Simulation summary

compound, space group, method, energy of formation [eV per atom], measured
epsilon-Ag3Sn, Pmmn, r2SCAN, 0.0, "formation enthalpy -18.76 kJ/mol, or -0.04862 eV/atom (298.15 K, solid-state EMF at 327-427 K)"
CdSnGeO5, C2/c, HSE06, -1.6, -
NaYTe2, R-3m, r2SCAN+rVV10, -1.6, -
CsBa2CaGe4, Pmmn, r2SCAN, -0.6, -